CsICl2 (space group Pnnm) by r²SCAN+rVV10 => E_f -1.4 eV atom⁻¹ [experiment: CsICl2 (R-3m): formation enthalpy = -511 kJ/mol (powder, reaction calorimetry with aqueous silver nitrate)]
LiTiNiAl (space group F4̄3m) by r2SCAN => E_f -0.5 eV atom⁻¹
Hf3Zr2NiSn3 (space group P63/mcm) by r2SCAN => E_f -0.5 eV atom⁻¹
NaGaMo₂O₈ (space group P3̄m1) by r2SCAN => E_f -2.1 eV atom⁻¹
TiVMn3 (space group P4/nmm) by PBE => E_f -0.2 eV atom⁻¹
half-Heusler TaIrSn by r²SCAN+rVV10 => E_f -0.6 eV atom⁻¹
BaRhO₃ (space group P6₃/mmc) by r2SCAN => E_f -1.9 eV atom⁻¹
RbBe3H7 (space group P3m1) by r²SCAN+rVV10 => E_f -0.1 eV atom⁻¹
Li₄Cu₂NiO₅ (space group Pmmm) by r2SCAN => E_f -1.4 eV atom⁻¹
LiAgIn₂Se₄ (space group Pmn2₁) by r²SCAN+rVV10 => E_f -0.8 eV atom⁻¹
CuZnBeSe₃ (space group Cc) by r2SCAN => E_f -0.6 eV atom⁻¹
Pd₄CuHg₂Sn (space group P4/mmm) by r2SCAN => E_f -0.3 eV atom⁻¹
Li7Al12 (space group F-43m) by r2SCAN => E_f 0.0 eV atom⁻¹
Ti₄NiBi₂ (space group I4/mcm), spin-restricted by r2SCAN => E_f -0.3 eV atom⁻¹
KCuThSe₃ (space group Cmcm) by rev-vdW-DF2 => E_f -1.3 eV atom⁻¹
Rb₂SmSc₂SbO₈ (space group P1̄) by r²SCAN+rVV10 => E_f -2.8 eV atom⁻¹
Mn₄Ni₂RhPd (space group I4/mmm) by r2SCAN => E_f -0.4 eV atom⁻¹
CaGaSiN3 (space group Cc) by HSE06 => E_f -1.1 eV atom⁻¹
zircon ThGeO₄ by r2SCAN => E_f -3.0 eV atom⁻¹
TiCoBe₂ (space group F4̄3m), spin-restricted by r2SCAN => E_f -0.2 eV atom⁻¹
Si₂(CN₂)N₂ (space group Aea2) by r2SCAN => E_f -0.8 eV atom⁻¹
Na₂La₂SnSe₅ (space group C2/m) by r²SCAN+rVV10 => E_f -1.7 eV atom⁻¹
Cr₅O₈ (space group R3̄m) by r2SCAN => E_f -2.2 eV atom⁻¹
C15 LaOs₂ by PBE => E_f 0.0 eV atom⁻¹